Computed values

Compound & Space group & System & Functional & Remark & Result & experimental value \\
\hline
Zn$_3$InAlSeS$_5$ & R3 & - & PBEsol & - & calculated bandgap energy 1.69 eV & - \\
Ca$_3$InO & Pm$\bar{3}$m & at a pressure of 4 GPa & r2SCAN & - & electron-phonon coupling strength λ 0.415; conduction-electron mean free path at room temperature 5.212 nm & - \\
In$_3$PAs$_2$ & Cmc2$_1$ & - & r2SCAN & - & lowest optical phonon frequency at Γ (imaginary shown as negative) 45.36 cm^-1; Tr(κ$_L$)/3 at room temperature 32.82 W/(m K); isotopically pure lattice thermal conductivity κ$_{pure}$ at room temperature, averaged over x, y and z 32.88 W/(m K) & - \\
NbW$_2$Mo$_9$ & Immm & biaxially strained by +1.5% in the (010) plane, cell otherwise fixed & PET-OMat-S (machine-learned potential) & - & lowest optical phonon frequency at Γ (imaginary shown as negative) 124.4 cm^-1 & - \\
LuScTa2O8 & C2 & - & r2SCAN & without LO-TO splitting & highest Γ-point phonon frequency 822 cm^-1 & - \\
Rb2TlInO4 & P2/m & -2% biaxial strain in the (010) plane & r2SCAN0 & - & calculated smallest valence-to-conduction band gap at the same k-point 3.777 eV & - \\
PbZn2CdSe2Te2 & Cm & - & OFR2 & doubtful: the cell and its end members may not have kept one structure & formation energy referenced to the Cm phases of PbCd$_3$Se$_2$Te$_2$ and PbZn$_3$Se$_2$Te$_2$ -1.337 meV per atom & - \\
TaTi2W3 & P4/mmm & - & OFR2 & - & atomic volume 16.0 Å³ per atom & - \\
Hf3PbO8 & Immm & - & PBEsol & - & lowest optical phonon frequency at Γ (imaginary shown as negative) 53.59 cm^-1; mean electronic dielectric constant ε$_∞$ 5.334; n$_{avg}$ (long-wavelength limit, mean over directions) 2.309 & - \\
Zn$_4$SeS$_2$Te & Pmm2 & - & LDA & - & atomic volume 21.1 Å³ per atom & - \\
Y$_2$Ag$_2$Se$_3$S & Cm & at a pressure of 4 GPa & WC & - & calculated bandgap energy 1.39 eV & - \\
NiPtH6 & R-3, #148 & - & PBEsol & - & bulk modulus B$_0$ 50 GPa & - \\
MgCu$_2$Al$_3$ & P4/mmm & - & PBEsol & - & elastic tensor component C$_{33}$ 151.9 GPa; elastic tensor component C$_{44}$ 46.15 GPa; direction-averaged Drude plasma frequency 7.613 eV; intraband plasma frequency ω$_p$ (E ∥ ab) 7.950 eV; intraband plasma frequency ω$_p$ (E ∥ c) 6.890 eV; mean ρ$_0$ × λ over crystal directions 9.279 10⁻¹⁶ Ω m² & - \\
Y$_2$C & Cmcm & - & r2SCAN+SOC & - & atomic volume 23.6 Å³ per atom & Y2C (R-3m): volume = 22.71 Å³/atom (diffraction) \\
NaGeO$_6$I & P312 & - & LDA & - & lowest optical phonon frequency at Γ (imaginary shown as negative) 145.7 cm^-1 & - \\
Rh$_2$ZnIn & P4/mmm & - & HSE06 & - & density of states within about 0.2 eV of the Fermi energy 0.265 states/eV per atom; average electron speed at the Fermi level 7.584 10⁵ m/s & - \\